r2SCAN run on intermetallic TaW₃ [Immm], +3% equibiaxial strain in (100) finished: unit cell dimension a = 3.131 angstrom, lattice constant b = 4.655 angstrom, c = 9.338 angstrom, mass per unit volume = 17.88 g/cm³, nearest-neighbor distance averaged over all atoms = 2.786 angstrom, shortest W nearest-neighbour distance = 2.780 angstrom
M05-2X run on calcium lanthanum ruthenium oxide Ca₂LaRuO₆ [P-1] finished: calculated bandgap = 5.86 eV
r2SCAN run on SnGe₃Si₁₀ [R3m], (0001) in-plane biaxial strain of +2%, no out-of-plane cell relaxation (remark: doubtful: the gap is so narrow that the bands may be crossed or inverted) finished: calculated Eg^dir = 0.215 eV
PET-OMat-S (machine-learned potential) run on indium gallium nitride InGa₆N₇ [R3m] finished: formation energy from the elements = -0.40 eV per atom
LDA run on rock-salt VN finished: mean density of states in a window of roughly ±0.2 eV centred on EF = 0.771 states/eV per atom, average band velocity magnitude at EF = 4.687 10⁵ m/s
DD-PBE0 run on magnesium tin selenide Mg₂SnSe₄ [I-42m] finished: calculated bandgap = 2.92 eV
r2SCAN run on In3GaAsSb3 [Pm] finished: formation energy from the elements = -0.26 eV per atom
MACE-MPA-0 (machine-learned potential) run on GaIn₃Te₂S₂ [F222], P = 1.5 GPa finished: average volume per atom = 27.9 Å3/atom
r2SCAN run on barium lead sulfide Ba₂PbS₃ [P-3m1], in the unit cell of Ba₂CaS₃ finished: nearest-neighbor distance averaged over all atoms = 3.074 angstrom, avg. NN distance at the Pb site (6 neighbors) = 3.021 angstrom
MS2 run on cesium chromium telluride Cs₄CrTe₄ [I-42m] (remark: doubtful: it includes the strain energy of another functional's geometry) finished: formation energy from the elements = -0.83 eV per atom
MACE-MPA-0+D3(BJ) (machine-learned potential) run on lithium zinc gallium sulfide LiZn₂GaS₄ [I-42m], -0.8% equibiaxial strain in (100) finished: average volume per atom = 19.4 Å3/atom
MACE-MPA-0 (machine-learned potential) run on intermetallic Zn₉Ni₂Au [P4/mmm] finished: average volume per atom = 13.9 Å3/atom
HSE06 run on ordered YAs₀.₅Sb₀.₅ [P3m1] (remark: doubtful: it includes the strain energy of another functional's geometry) finished: formation energy from the elements = -1.53 eV per atom
rev-vdW-DF2 run on Re₂Mo₂S₇Se [P3m1] finished: average volume per atom = 17.9 Å3/atom
PBEsol run on MgZnPt6 [Fm-3m], -0.8% biaxial strain in the (111) plane finished: mean density of states in a window of roughly ±0.2 eV centred on EF = 0.858 states/eV per atom, strain-induced change in total energy = 2.594 meV atom⁻¹, mean in-plane stress (negative in compression) = -3.601 GPa
SevenNet-0 (machine-learned potential) run on intermetallic Ti₄NbCo₅ [P4/mmm] finished: formation energy from the elements = -0.36 eV per atom
LDA run on AgInSe2 [R-3m] finished: single-crystal elastic constant C13 = 64.89 GPa, single-crystal elastic constant C33 = 109.3 GPa, single-crystal elastic constant C44 = 28.63 GPa, isotropic Poisson ratio (VRH) = 0.347, polycrystalline longitudinal sound velocity = 4.006 km s⁻¹, shear sound speed (polycrystalline) = 1.940 km s⁻¹ [observed: AgInSe2 (I-42d): longitudinal speed of sound = 3.3 km/s (by ultrasonic resonance interference, on a polycrystal); AgInSe2 (tetragonal chalcopyrite, I-42d): transverse speed of sound = 1.515 km/s (ceramic, ultrasonic resonance interference)]
r2SCAN run on intermetallic Mg₄PdAu₂ [R-3m] finished: formation energy from the elements = -0.62 eV per atom
r²SCAN+rVV10 run on rhenium telluride ReTe₂ [P-3m1] finished: average volume per atom = 25.8 Å3/atom
PBEsol run on magnesium lanthanum iridium germanide MgLaIrGe₂ [C2] finished: mean density of states in a window of roughly ±0.4 eV centred on EF = 0.439 states/eV per atom, ΔE relative to the I-4m2 configuration = 13.45 meV atom⁻¹
HSE06 run on Ge₂Bi₂S₅ [Cm] finished: calculated bandgap = 1.01 eV
RPA@PBEsol run on VCo2 [Immm] (remark: doubtful: it includes the strain energy of another functional's geometry) finished: formation energy from the elements = -0.02 eV per atom
PET-OMAD-S (machine-learned potential) run on silver thallium gallium sulfide Ag₃TlGa₂S₆ [I-4] finished: formation energy from the elements = -0.40 eV per atom
PET-OMat-S (machine-learned potential) run on magnesium cadmium zinc selenide Mg₂Cd₂ZnSe₅ [Imm2] finished: average volume per atom = 27.4 Å3/atom
PET-OMAD-S (machine-learned potential) run on Ca2Al3Ga5 [Amm2] finished: lowest zone-centre optic mode frequency (negative when imaginary) = -33.15 cm⁻¹
r²SCAN+D3(BJ) run on BaF2 [P63/mmc], at 16 GPa finished: average volume per atom = 14.1 Å3/atom [observed: BaF2 (Fm-3m) at ambient pressure: volume = 19.86 Å³/atom (diffraction)]
r2SCAN run on intermetallic Ta₄Ni [I4/m] finished: single-crystal elastic constant C33 = 260.8 GPa, single-crystal elastic constant C44 = 52.44 GPa, isotropic Poisson ratio (VRH) = 0.394, polycrystalline longitudinal sound velocity = 4.130 km s⁻¹, shear sound speed (polycrystalline) = 1.728 km s⁻¹, elastic Debye temperature θD = 227.8 K
OFR2 run on intermetallic CrMoIr₂ [P2/m] finished: mean density of states in a window of roughly ±0.2 eV centred on EF = 0.805 states/eV per atom
r²SCANh run on CF₂OS [P2₁/c], -2.25% equibiaxial strain in (010) finished: calculated Eg^dir = 4.645 eV
PBEsol run on hafnium niobium nickel silicide HfNb₂NiSi₄ [Pm] finished: calculated bandgap = 0.00 eV
PBEsol run on Pd3Cu2 [R-3m] finished: mean density of states in a window of roughly ±0.2 eV centred on EF = 0.909 states/eV per atom, Hill-averaged shear modulus GH = 67.41 GPa, polycrystalline Young's modulus (Hill) = 180.9 GPa, single-crystal elastic constant C11 = 302.3 GPa, single-crystal elastic constant C12 = 139.4 GPa, single-crystal elastic constant C13 = 128.7 GPa
r2SCAN run on lithium calcium silver phosphide LiCa₂AgP₂ [P-6m2] (remark: without LO-TO splitting) finished: maximum zone-center phonon frequency (no LO-TO splitting) = 441 cm⁻¹